Compound  Symmetry  System  Method  Computed band gap [eV]  observed
rutile PtO2  P42/mnm  -  r2SCAN meta-GGA  0.00  PtO2 (P-3m1): band gap 1.3 eV (film, optical)
cubic ZnKF₃  -  -  GW (G0W0@PBEsol)  7.58  -
CuCl  F4̄3m  lattice fixed to that of CuBr  r2SCAN meta-GGA  0.67  unstrained CuCl (F-43m): band gap 3.4 eV (direct)
WSe2  R3m  on the lattice of WS2  HSE06@PBE  1.05  WSe2 (phase not stated): band gap 1.2 eV (indirect, bulk, p-type)
In2AlAs3  Imm2  on the lattice of In2AlP3  HSE06@PBE  1.73  -
CsCl-type CdLa  -  -  r2SCAN meta-GGA  0.00  -
Be2C  Fm-3m  -1.5% biaxial strain in the (001) plane  MS2  1.31  -
MgCaS₂  P4/mmm  -  GW (G0W0@PBE)  3.48  -